DFT results

Q: What does MACE-MPA-0 (machine-learned potential) give for La$_{2}$ZnSi (No. 225)?
A: The mean atomic volume is 25.7 Å3/atom.

Q: What does AM05 give for Nb$_{2}$VZn (No. 123)?
A: The density of states within about 0.2 eV of the Fermi energy is 0.876 states/eV per atom and the ⟨v$_{F}$⟩ is 3.269 10⁵ m/s.

Q: What does r²SCAN give for ZrTi2CuO (I4/mcm)?
A: The ab-plane electron-phonon resistivity at 300 K is 107.0 micro-ohm cm, the c-axis electron-phonon resistivity at 300 K is 69.20 micro-ohm cm, the electron-phonon coupling constant λ is 0.570 and the electron mean free path λ (300 K) is 1.812 nm.

Q: What does SG4 give for In$_{5}$B$_{2}$Sb$_{7}$ (No. 119)?
A: The density of states within about 0.4 eV of the Fermi energy is 0.166 states/eV per atom.

Q: What does LDA (VWN) give for RuTiAl (No. 107)?
A: The calculated E$_{g}$ is 0.00 eV.

When unstrained BaSbO3 (breathing-distorted cubic perovskite, Fm-3m) is measured, the smallest direct gap is 2.54 eV (powder, 300 K, diffuse reflectance spectroscopy).
Task: estimate the evGW@r2SCAN result for BaSbO$_{3}$ (No. 148) (-2.25% biaxial strain in the (11-20) plane, other dimensions held).
Answer: calculated minimum vertical band gap 3.210 eV

Q: What does r²SCAN give for AgTlSnCl$_{5}$F (No. 1)?
A: The highest zone-center phonon frequency of the computed cell is 478.8 cm-1 and the mixing enthalpy with respect to P312 AgTlSnF$_{6}$ and P312 AgTlSnCl$_{6}$ is -15.18 meV/atom.

Q: What does DD-r2SCANH give for InAl$_{4}$Sb$_{5}$ (No. 119)?
A: The calculated minimum vertical band gap is 1.771 eV.

Task: estimate the MACE-MPA-0 (machine-learned potential) result for VNiIrPt (No. 47).
Answer: compression modulus 270 GPa

Q: What does PET-MAD-S 1.6 (machine-learned potential) give for C$_{3}$Si$_{7}$ (No. 44)?
A: The lowest optical-branch frequency at the BZ center (negative for an imaginary mode) is -363.6 cm-1.

Task: estimate the GGA-PBEsol result for L10 AuCu.
Answer: density of states within about 0.2 eV of the Fermi energy 0.280 states/eV per atom

Task: estimate the Hartree-Fock result for SnTaNbO$_{6}$ (No. 8) (-0.5% biaxial strain in the (001) plane) (remark: doubtful: the cell isn't fully relaxed).
Answer: E(ε) − E(0) 0.571 meV/atom and average in-plane stress (σ$_{xx}$ + σ$_{yy}$)/2 (tensile > 0) -0.831 GPa

Q: What does GGA-PBEsol give for CaSn$_{2}$S$_{3}$ (No. 139)?
A: The arithmetic mean of the Voigt and Reuss shear moduli is 33.20 GPa, the VRH-averaged elastic modulus E is 84.19 GPa, the second-order elastic constant C$_{11}$ is 106.6 GPa, the second-order elastic constant C$_{12}$ is 58.07 GPa, the second-order elastic constant C$_{13}$ is 17.00 GPa and the second-order elastic constant C$_{33}$ is 146.4 GPa.

Task: estimate the PET-OMAD-S (machine-learned potential) result for VPt (No. 129).
Answer: highest zone-center phonon frequency of the computed cell 285.7 cm-1

Task: estimate the AM05 result for Ca$_{4}$TeSe$_{3}$ (No. 221).
Answer: formation energy -1.89 eV/atom

In experiments on GaS (3-layer polytype, R-3m), the band gap is 2.55 eV (film, room-temperature photoluminescence).
Task: estimate the r2SCAN+rVV10 result for GaS (No. 166).
Answer: calculated minimum vertical band gap 2.062 eV